MACE-MPA-0 (machine-learned potential) gives GeSnSTe (R3m) an elastic constant C44 of 15.86 GPa, a Poisson's ratio (Hill average) of 0.316, a longitudinal speed of sound in a polycrystal of 3.194 km/s, a transverse speed of sound in a polycrystal of 1.655 km/s and an elastic Debye temperature of 182.9 K.
LDA predicts that NbMnB (P-62m) (remark: doubtful) has a density of states within about 0.2 eV of the Fermi level of 0.396 states/eV per atom.
PBE+D3 gives Cd$_6$Te$_5$Se (P31m) ((0001) biaxial strain, ε = +0.8%) a mean electron effective mass of 0.05 electron masses.
PBE predicts that MoRe (Cmmm) has a formation energy of 0.10 eV per atom.
PET-OMAD-S+D3(BJ) (machine-learned potential) gives Sr2HfZrO6 (Fm-3m) (at 5 GPa) a volume of 13.3 Å³ per atom.
LDA gives B$_5$P$_3$N$_2$ (R3m) a mean electron effective mass of 0.41 electron masses.
PBE gives ordered W$_{0.5}$Mo$_{0.5}$Al$_5$ (P312) ((10$\bar{1}$0) biaxial strain, ε = -2%) a density of states within about 0.4 eV of the Fermi level of 0.193 states/eV per atom, an energy relative to the unstrained cell of 11.18 meV/atom and a mean in-plane stress, positive in tension of -5.951 GPa.
r2SCAN gives rutile-type SiO$_2$ (uniaxial [110] strain of -1.2%) a static dielectric constant of 10.2. Experiment gives unstrained SiO2 (phase not stated) a static permittivity of 4 (298 K).
GLLB-SC predicts that a 2D slab of ordered InTe$_{0.25}$Se$_{0.625}$S$_{0.125}$ (in-plane uniaxial ε = +3%, ⊥ shortest lattice translation) has a calculated smallest direct gap of 2.331 eV.
LDA predicts that VTa$_3$Si$_4$ (Pmm2) has a density of 9.933 g/cm³, a mean distance to the nearest neighbour of 2.570 Å, a lattice constant a of 3.141 Å, a lattice constant b of 7.886 Å, a lattice constant c of 4.766 Å and a mean distance from the V site to its 10 nearest neighbours of 2.665 Å.
r2SCAN gives a 2D slab of Mo$_3$S$_4$Se$_2$ (under an in-plane biaxial strain of +1%) a calculated band gap of 1.39 eV.
PBE gives CoAl (R$\bar{3}$m) (remark: doubtful) a net magnetic moment of 0.66 μB per atom.
PBEsol predicts that CuTaS$_3$ (Pnma) (uniaxial [001] strain of -2.25%) has a longest distance from S to its first shell of neighbours of 2.653 Å.
r2SCAN predicts that ordered TiVSi$_{1.5}$Ge$_{0.5}$ (Pmmm) has a lattice constant a of 3.459 Å, a lattice constant b of 4.325 Å, a lattice constant c of 7.477 Å, a density of 5.263 g/cm³ and a mean distance to the nearest neighbour of 2.537 Å.
PW91 gives BaLaGaO4 (I4mm) a hole mass (harmonic mean over directions) of 1.596 m_e.
PBEsol gives α-Co (P6$_3$/mmc) ((0001) biaxial strain, ε = +2.4%) (remark: doubtful) a mean Fermi velocity of 3.400 10⁵ m/s and an energy relative to the unstrained cell of 17.33 meV/atom.
SevenNet-0 (machine-learned potential) gives Ga$_2$AsBi (P$\bar{4}$m2) (remark: without LO-TO splitting) a highest zone-center phonon frequency of 192 cm⁻¹.
revPBE+D3(BJ) predicts that ordered InP$_{0.5}$As$_{0.5}$ (R3m) (remark: doubtful: the gap is so narrow that the bands may be inverted) has a mean electron effective mass of 0.03 electron masses.
PBEsol predicts that V$_4$AlN$_3$ (P6$_3$/mmc) has a formation energy of -1.06 eV per atom.
MACE-MPA-0 (machine-learned potential) gives Sc (R$\bar{3}$m) a volume of 24.4 Å³ per atom. When Sc (P63/mmc) is measured, the volume is 24.97 Å³/atom (diffraction).
PET-OMat-S (machine-learned potential) gives LaNi$_3$Sn$_2$ (P6/mmm) a lowest optical phonon at the zone centre (negative if imaginary) of -50.94 cm⁻¹.
GLLB-SC predicts that rocksalt SrSe (Fm$\bar{3}$m) has a hole mass (harmonic mean over directions) of 0.543 m_e.
rigid-ion Morse (force field) gives MgZn3O4 (Amm2) (-3.6% uniaxial strain along [010]) an energy relative to the unstrained cell of 5.202 meV/atom and a uniaxial stress, positive in tension of -4.109 GPa.
PBEsol gives anti-CdI2-type Ti$_2$O a formation energy of -1.93 eV per atom.